Calculated properties

| Crystal | Symmetry | Method | Energy of formation [eV/atom] | experiment |
|---|---|---|---|---|
| BaZrTeO6 | P-31c, No. 163 | r²SCAN | -2.53 | - |
| Mg3Ni2Ge | Fd-3m | r²SCAN | -0.30 | - |
| AgCdAlTe3 | C222, No. 21 | r2SCANh | -0.52 | - |
| AgCuMgSiTe4 | I-4 | r2SCAN+rVV10 | -0.30 | - |
| PrFe4B4 | P42/n, No. 86 | r²SCAN | -0.28 | - |
| indium sesquiselenide | P-3m1, No. 164 | r2SCAN+rVV10 | -0.65 | In2Se3 (hexagonal): formation enthalpy = -326 kJ/mol |
| Li2Fe3F8 | C2/m, No. 12 | HSE06 | -2.67 | - |
| Ti2Te | C2/m, No. 12 | r²SCAN | -0.56 | - |
| NdRh2Al10 | Cmcm | r²SCAN | -0.61 | - |
| Sc2CoIn | P4/mmm, No. 123 | r2SCAN+rVV10 | -0.47 | - |
| natroxalate (sodium ethanedioate) | - | r2SCAN+rVV10 | -1.68 | formation enthalpy = -1323 kJ/mol (powder, 298.15 K, solution calorimetry) |
| V3Mn3Si2 | R3m, No. 160 | r²SCAN | -0.39 | - |
| chalcopyrite MgSnAs2 | I-42d, No. 122 | r2SCAN+rVV10 | -0.40 | - |
| Ca5Hg3 | I4/mcm, No. 140 | r²SCAN | -0.48 | formation enthalpy = -360 kJ/mol (298 K, Knudsen effusion mass spectrometry) |
| BaCdO2 | Pnma, No. 62 | r2SCAN+rVV10 | -2.12 | - |
| Li6Sr2Mg | P-3m1, No. 164 | r²SCAN | 0.00 | - |
| wurtzite carborundum | - | r²SCAN | -0.29 | SiC (β, cubic, F-43m): formation enthalpy = -65.3 kJ/mol (298 K) |
| lithium scandium oxide | I41/amd, No. 141 | r²SCAN | -3.25 | - |
| AgMnInTe3 | Cm | r²SCAN | -0.44 | - |
| Na2Ge(OH)6 | P-3 | r2SCAN+rVV10 | -1.46 | - |
| indium(II) sulfide | I4/mmm, No. 139 | r²SCAN | -0.67 | InS (Pnnm): formation enthalpy = -138.1 kJ/mol (298.15 K) |
| Nd3AlTe6 | Cmc21, No. 36 | HSE06+D3 | -1.40 | - |
| Ag2HgSiSe2S2 | P1 | r2SCAN+rVV10 | -0.36 | - |
| RbSnTe2 | I4/mcm, No. 140 | r2SCAN+rVV10 | -0.67 | - |
| MgHfN2 | R-3m, No. 166 | r2SCAN+rVV10 | -1.73 | - |
| Cd2Pd3O8 | C2/m | r2SCAN+U | -0.86 | - |
| Li2ZrTeO6 | R3, No. 146 | PBE0 | -2.19 | - |
| rocksalt terbium monobismuthide | - | r2SCAN+rVV10 | -1.15 | - |
| Pd3P2S8 | P-3m1 | r2SCAN+rVV10 | -0.38 | - |
| Ca2SnO4 | Pbam | r2SCANh | -2.73 | - |
| Pd4Cu3Al2 | I4/mmm, No. 139 | r²SCAN | -0.54 | - |
| Rb2Na3InO4 | Pnnm | HSE06+D3 | -1.51 | - |